DFT results

formula, space group, expt., functional, result
VI2, Pnma, "VI2 (P-3m1): density 5 g/cm³ (273 K), cohesive energy 3.4 eV per atom (heats of formation)", r2SCAN+rVV10, density ρ 5.35 g/cc; crystal binding energy relative to isolated atoms 3.43 eV atom⁻¹
cubic perovskite MgCsF3, -, -, r2SCAN+rVV10, enthalpy of formation -3.52 eV atom⁻¹
Ti4NiBi2, I4/mcm, -, r2SCAN+rVV10, enthalpy of formation -0.35 eV atom⁻¹
ordered Cd0.2Zn0.8Te, R3m, -, DFT (r2SCAN), atomic volume 29.8 Å^3/atom
CoSc6Sb2, P-62m, -, DFT-PBE, density ρ 4.82 g/cc; formation energy ΔE_cp relative to the most competing phases 1 meV per atom; crystal binding energy relative to isolated atoms 4.52 eV atom⁻¹; total DOS at the Fermi energy 1.34 per eV per atom
EuGeSi, I41md, -, DFT (r2SCAN), enthalpy of formation -0.56 eV atom⁻¹
Mn3K4F11, P4mm, -, r2SCAN+U, enthalpy of formation -2.97 eV atom⁻¹
Mg2Rh4H11, I4/mmm, -, DFT (r2SCAN), enthalpy of formation -0.14 eV atom⁻¹
NbCuO3, C2/m, band gap 2.0 eV, DD-r2SCANH with spin-orbit coupling, computed band gap 2.48 eV
HgPb4S5, C2, -, r2SCAN+rVV10, density ρ 7.63 g/cc; formation energy ΔE_cp relative to the most competing phases 7 meV per atom; crystal binding energy relative to isolated atoms 3.43 eV atom⁻¹
Co2AgSeCl3, P222_1, -, DFT (r2SCAN), formation energy ΔE_cp relative to the most competing phases 62 meV per atom
HgSb2Se4, C2/m, -, r2SCAN+rVV10, G 11 GPa; Young's modulus of elasticity 30 GPa
Al2CdSe4, Fd-3m, "density 5.13 g/cm³ (spinel, metastable high-pressure phase, X-ray density)", DFT (r2SCAN), density ρ 4.99 g/cc; formation energy ΔE_cp relative to the most competing phases 58 meV per atom; crystal binding energy relative to isolated atoms 3.54 eV atom⁻¹
ReLiO4, P6_3mc, ReLiO4 (phase not stated): formation enthalpy -1.8317 eV/atom (298.15 K), DFT (r2SCAN), enthalpy of formation -1.98 eV atom⁻¹
LuPbCsF6, P-1, -, DFT-PBE, density ρ 6.59 g/cc; crystal binding energy relative to isolated atoms 4.81 eV atom⁻¹
ZnInGaS4, P3m1, -, r2SCAN+rVV10, atomic volume 21.5 Å^3/atom
Au2AgKSe2, C2/c, -, hybrid DFT (HSE06), atomic volume 30.8 Å^3/atom
AgCsO, I4/mmm, -, hybrid DFT (HSE06), computed band gap 2.75 eV
Fe2O3, C2/c, Fe2O3 (R-3c): formation enthalpy -824.2 kJ/mol, r2SCAN+U+rVV10, enthalpy of formation -1.66 eV atom⁻¹
Rb4OI2, I4/mmm, -, r2SCAN+rVV10, enthalpy of formation -1.50 eV atom⁻¹
KBaAl2Si2, P-3m1, -, DFT (r2SCAN), G 31 GPa; Young's modulus of elasticity 74 GPa
GeCH6, R3, -, r2SCAN+D4, atomic volume 11.5 Å^3/atom
NaBe2BO3F2, R32, -, DFT (r2SCAN), enthalpy of formation -2.97 eV atom⁻¹
RaSbI, Pnma, -, hybrid DFT (HSE06), computed direct gap E_g^dir 1.05 eV